Calculated properties

Compound & Space group & Case & Theory & Remark & Result & experiment \\
\hline
Mg4ZnO5 & I4/mmm & at 3 GPa & DFT (r2SCAN) & - & mean phonon thermal conductivity κ_ph at a temperature of 300 K 25.96 W m⁻¹ K⁻¹; phonon thermal conductivity κ_ph in the plane normal to c at 300 K 29.24 W m⁻¹ K⁻¹; isotopically pure lattice thermal conductivity κ_pure at 300 K, averaged over x, y and z 27.41 W m⁻¹ K⁻¹ & - \\
trigonal CaMg2As2 & P-3m1, No. 164 & - & DFT (PBEsol) & - & mean phonon thermal conductivity κ_ph at a temperature of 300 K 6.022 W m⁻¹ K⁻¹; phonon thermal conductivity κ_ph in the plane normal to c at 300 K 6.295 W m⁻¹ K⁻¹; c-axis κ_lat at 300 K 5.476 W m⁻¹ K⁻¹; isotopically pure lattice thermal conductivity κ_pure at 300 K, averaged over x, y and z 6.094 W m⁻¹ K⁻¹ & - \\
tetragonal SrTa2O6 (strontium metatantalate) & P4/mmm, No. 123 & - & PET-OMat-S (machine-learned potential) & - & mean phonon thermal conductivity κ_ph at a temperature of 300 K 6.937 W m⁻¹ K⁻¹; phonon thermal conductivity κ_ph in the plane normal to c at 300 K 8.025 W m⁻¹ K⁻¹; c-axis κ_lat at 300 K 4.760 W m⁻¹ K⁻¹; isotopically pure lattice thermal conductivity κ_pure at 300 K, averaged over x, y and z 6.942 W m⁻¹ K⁻¹ & - \\
MgCd2S2Se & I-4m2 & +2.4% biaxial strain in the (001) plane & PET-MAD-S 1.6 (machine-learned potential) & - & mean phonon thermal conductivity κ_ph at a temperature of 300 K 7.546 W m⁻¹ K⁻¹; phonon thermal conductivity κ_ph in the plane normal to c at 300 K 8.465 W m⁻¹ K⁻¹; isotopically pure lattice thermal conductivity κ_pure at 300 K, averaged over x, y and z 7.746 W m⁻¹ K⁻¹ & - \\
trigonal Mg2Hg3Zn3S8 & P3m1, No. 156 & - & DFT (r2SCAN) & doubtful & mean phonon thermal conductivity κ_ph at a temperature of 300 K 1.886 W m⁻¹ K⁻¹; c-axis κ_lat at 300 K 0.600 W m⁻¹ K⁻¹; isotopically pure lattice thermal conductivity κ_pure at 300 K, averaged over x, y and z 1.931 W m⁻¹ K⁻¹ & - \\
SnGeO4 & I41md & - & PET-OMat-S (machine-learned potential) & - & mean phonon thermal conductivity κ_ph at a temperature of 300 K 12.69 W m⁻¹ K⁻¹; phonon thermal conductivity κ_ph in the plane normal to c at 300 K 9.264 W m⁻¹ K⁻¹; c-axis κ_lat at 300 K 19.54 W m⁻¹ K⁻¹; isotopically pure lattice thermal conductivity κ_pure at 300 K, averaged over x, y and z 12.97 W m⁻¹ K⁻¹ & - \\
half-Heusler ZrCoSb & - & - & DFT (r2SCAN) & - & mean phonon thermal conductivity κ_ph at a temperature of 300 K 25.97 W m⁻¹ K⁻¹; isotopically pure lattice thermal conductivity κ_pure at 300 K, averaged over x, y and z 27.48 W m⁻¹ K⁻¹ & thermal conductivity = 22 W/(m K) (polycrystal, 300 K, measured total) \\
cubic LiZrPtTl & F-43m, No. 216 & - & PET-OMat-S (machine-learned potential) & - & mean phonon thermal conductivity κ_ph at a temperature of 300 K 4.364 W m⁻¹ K⁻¹; isotopically pure lattice thermal conductivity κ_pure at 300 K, averaged over x, y and z 4.428 W m⁻¹ K⁻¹ & - \\
hexagonal lithium iodate & - & at a pressure of 10 GPa & DFT (r2SCAN) & - & mean phonon thermal conductivity κ_ph at a temperature of 300 K 5.793 W m⁻¹ K⁻¹; phonon thermal conductivity κ_ph in the plane normal to c at 300 K 5.377 W m⁻¹ K⁻¹; c-axis κ_lat at 300 K 6.625 W m⁻¹ K⁻¹; isotopically pure lattice thermal conductivity κ_pure at 300 K, averaged over x, y and z 5.803 W m⁻¹ K⁻¹ & LiIO3 (P63) at ambient pressure: thermal conductivity = 1.27 W/(m K) (in the basal plane, 300 K), thermal conductivity = 0.65 W/(m K) (along c, 300 K); LiIO3 (α, P63) at ambient pressure: thermal conductivity = 1.27 W/(m K) (single crystal, in the basal plane) \\
orthorhombic In2AlN3 & Cmc21, No. 36 & - & PET-OMAD-S (machine-learned potential) & - & mean phonon thermal conductivity κ_ph at a temperature of 300 K 42.37 W m⁻¹ K⁻¹; isotopically pure lattice thermal conductivity κ_pure at 300 K, averaged over x, y and z 42.66 W m⁻¹ K⁻¹ & - \\
tetragonal SrS2 (strontium disulfide) & I4/mcm, No. 140 & - & PET-OMAD-S (machine-learned potential) & - & mean phonon thermal conductivity κ_ph at a temperature of 300 K 3.882 W m⁻¹ K⁻¹; phonon thermal conductivity κ_ph in the plane normal to c at 300 K 3.937 W m⁻¹ K⁻¹; c-axis κ_lat at 300 K 3.772 W m⁻¹ K⁻¹; isotopically pure lattice thermal conductivity κ_pure at 300 K, averaged over x, y and z 3.901 W m⁻¹ K⁻¹ & - \\
chalcopyrite GaAlP2 & - & - & PET-OMAD-S (machine-learned potential) & - & mean phonon thermal conductivity κ_ph at a temperature of 300 K 38.79 W m⁻¹ K⁻¹; phonon thermal conductivity κ_ph in the plane normal to c at 300 K 39.71 W m⁻¹ K⁻¹; c-axis κ_lat at 300 K 36.95 W m⁻¹ K⁻¹; isotopically pure lattice thermal conductivity κ_pure at 300 K, averaged over x, y and z 39.36 W m⁻¹ K⁻¹ & - \\
rhombohedral Al4P2AsSb & R3m, No. 160 & +1.5% (0001) biaxial strain & PET-OMAD-S (machine-learned potential) & - & mean phonon thermal conductivity κ_ph at a temperature of 300 K 21.52 W m⁻¹ K⁻¹; phonon thermal conductivity κ_ph in the plane normal to c at 300 K 27.48 W m⁻¹ K⁻¹; isotopically pure lattice thermal conductivity κ_pure at 300 K, averaged over x, y and z 21.65 W m⁻¹ K⁻¹ & - \\
rhombohedral NaSrP & R-3m, No. 166 & - & DFT (r2SCAN) & - & mean phonon thermal conductivity κ_ph at a temperature of 300 K 2.477 W m⁻¹ K⁻¹; phonon thermal conductivity κ_ph in the plane normal to c at 300 K 2.730 W m⁻¹ K⁻¹; c-axis κ_lat at 300 K 1.970 W m⁻¹ K⁻¹; isotopically pure lattice thermal conductivity κ_pure at 300 K, averaged over x, y and z 2.478 W m⁻¹ K⁻¹ & - \\
cubic Be3ZnSe4 & P-43m, No. 215 & - & DFT (PBEsol) & - & mean phonon thermal conductivity κ_ph at a temperature of 300 K 29.00 W m⁻¹ K⁻¹; isotopically pure lattice thermal conductivity κ_pure at 300 K, averaged over x, y and z 33.42 W m⁻¹ K⁻¹ & - \\
tetragonal SrNbNO2 & I4cm, No. 108 & - & DFT (r2SCAN) & - & mean phonon thermal conductivity κ_ph at a temperature of 300 K 5.372 W m⁻¹ K⁻¹; phonon thermal conductivity κ_ph in the plane normal to c at 300 K 5.539 W m⁻¹ K⁻¹; isotopically pure lattice thermal conductivity κ_pure at 300 K, averaged over x, y and z 5.379 W m⁻¹ K⁻¹ & - \\
orthorhombic Ga2AlP3 & Cmc21, No. 36 & - & PET-OMat-S (machine-learned potential) & - & mean phonon thermal conductivity κ_ph at a temperature of 300 K 44.11 W m⁻¹ K⁻¹; isotopically pure lattice thermal conductivity κ_pure at 300 K, averaged over x, y and z 44.88 W m⁻¹ K⁻¹ & - \\
rhombohedral MgAl2O4 (magnesium aluminate) & R3m, No. 160 & - & PET-OMAD-S (machine-learned potential) & - & mean phonon thermal conductivity κ_ph at a temperature of 300 K 24.15 W m⁻¹ K⁻¹; phonon thermal conductivity κ_ph in the plane normal to c at 300 K 22.52 W m⁻¹ K⁻¹; c-axis κ_lat at 300 K 27.41 W m⁻¹ K⁻¹; isotopically pure lattice thermal conductivity κ_pure at 300 K, averaged over x, y and z 24.37 W m⁻¹ K⁻¹ & MgAl2O4 (Fd-3m): thermal conductivity = 15 W/(m K) (ceramic); MgAl2O4 (spinel, Fd-3m): thermal conductivity = 14.6 W/(m K) (300 K), thermal conductivity = 0.15 W/(cm K), or 15 W/(m K) (single crystal, 298 K) \\
monoclinic HfGe3O8 & C2/m, No. 12 & - & PET-OMat-S (machine-learned potential) & - & mean phonon thermal conductivity κ_ph at a temperature of 300 K 9.830 W m⁻¹ K⁻¹; isotopically pure lattice thermal conductivity κ_pure at 300 K, averaged over x, y and z 9.989 W m⁻¹ K⁻¹ & - \\
baddeleyite-type hafnium oxide & - & - & PET-OMAD-S (machine-learned potential) & - & mean phonon thermal conductivity κ_ph at a temperature of 300 K 11.43 W m⁻¹ K⁻¹; isotopically pure lattice thermal conductivity κ_pure at 300 K, averaged over x, y and z 11.47 W m⁻¹ K⁻¹ & thermal conductivity = 1.67 W/(m K) (monoclinic, 311 K) \\
trigonal YScInN3 & P3m1, No. 156 & -0.75% (10-10) biaxial strain & PET-MAD-S 1.6 (machine-learned potential) & - & mean phonon thermal conductivity κ_ph at a temperature of 300 K 9.999 W m⁻¹ K⁻¹; phonon thermal conductivity κ_ph in the plane normal to c at 300 K 10.62 W m⁻¹ K⁻¹; c-axis κ_lat at 300 K 8.751 W m⁻¹ K⁻¹; isotopically pure lattice thermal conductivity κ_pure at 300 K, averaged over x, y and z 10.01 W m⁻¹ K⁻¹ & - \\
chalcopyrite-type CuPN2 & - & - & DFT (PBEsol) & doubtful: two programs disagree under PBEsol & mean phonon thermal conductivity κ_ph at a temperature of 300 K 16.28 W m⁻¹ K⁻¹; phonon thermal conductivity κ_ph in the plane normal to c at 300 K 15.49 W m⁻¹ K⁻¹; isotopically pure lattice thermal conductivity κ_pure at 300 K, averaged over x, y and z 16.35 W m⁻¹ K⁻¹ & - \\
tetragonal LiZn2InO4 & I-42m, No. 121 & - & DFT (r2SCAN) & - & mean phonon thermal conductivity κ_ph at a temperature of 300 K 14.51 W m⁻¹ K⁻¹; phonon thermal conductivity κ_ph in the plane normal to c at 300 K 14.20 W m⁻¹ K⁻¹; c-axis κ_lat at 300 K 15.13 W m⁻¹ K⁻¹; isotopically pure lattice thermal conductivity κ_pure at 300 K, averaged over x, y and z 14.89 W m⁻¹ K⁻¹ & - \\
orthorhombic MgCa3O4 & Cmmm, No. 65 & - & PET-OMat-S (machine-learned potential) & - & mean phonon thermal conductivity κ_ph at a temperature of 300 K 6.657 W m⁻¹ K⁻¹; isotopically pure lattice thermal conductivity κ_pure at 300 K, averaged over x, y and z 6.708 W m⁻¹ K⁻¹ & - \\